With PBE, we obtain for Ta2NbMoCo8 intermetallic in #156 ([0001] axis strained uniaxially by +1.6%) a volume of 12.7 Å³ per atom. With EAM (force field), we obtain for CoAgCu3 intermetallic in #107 ((001) biaxial strain, ε = +1.6%) a volume of 13.2 Å³ per atom. Calculations on GaAlN2 in R3m (-1.5% uniaxial strain along [11-20]) with SevenNet-0+D3(BJ) (machine-learned potential) yield a volume of 10.9 Å³ per atom. Calculations on Ta2WMoSe8 (tantalum tungsten molybdenum selenide) in #156 ([11-20] axis strained uniaxially by -1.5%) with PBE+D3(BJ) yield a volume of 20.3 Å³ per atom. Calculations on CHf2N in #166 ((0001) biaxial strain, ε = -1%) with PBEsol yield a volume of 11.6 Å³ per atom. Calculations on HfSnO4 (hafnium tin oxide) in #115 (at 20 GPa) with SCAN yield a volume of 10.3 Å³ per atom. With PET-OMat-S (machine-learned potential), we obtain for Ba3ZrTi2O9 in Cmm2 (at 5 GPa) a volume of 13.6 Å³ per atom. With PBEsol, we obtain for FeCo6 in R-3m a volume of 10.5 Å³ per atom. With PET-OMAD-S+D3(BJ) (machine-learned potential), we obtain for cesium strontium chloride in #8 ([100] axis strained uniaxially by -1.5%) (remark: doubtful) a volume of 33.9 Å³ per atom. With MACE-MPA-0 (machine-learned potential), we obtain for γ-Nb4N3 in I4/mmm (+2% biaxial strain in the (001) plane) a volume of 12.4 Å³ per atom. Calculations on Fe7PtPd6 intermetallic in #123 ((001) biaxial strain, ε = +1.5%) with EAM (force field) yield a volume of 13.3 Å³ per atom. With PBE, we obtain for ScInAl2O6 (scandium indium aluminum oxide) in #146 ([0001] axis strained uniaxially by -4.5%) a volume of 10.0 Å³ per atom. Calculations on Ti5Ge3 (titanium germanide) in #193 with PBEsol yield a volume of 15.7 Å³ per atom. Experiment gives Ti5Ge3 (P63/mcm) a volume of 16.06 Å³/atom (diffraction). With GFN1-xTB (tight binding), we obtain for wurtzite indium phosphide ([1-100] axis strained uniaxially by +0.8%) a volume of 26.8 Å³ per atom. In the lab, unstrained InP (F-43m) shows a volume of 25.27 Å³/atom (diffraction). Calculations on Ga3N2P in #156 with PBE yield a volume of 14.9 Å³ per atom. With r²SCAN, we obtain for RuPdNi2Si2Ge2 in Pm a volume of 13.7 Å³ per atom.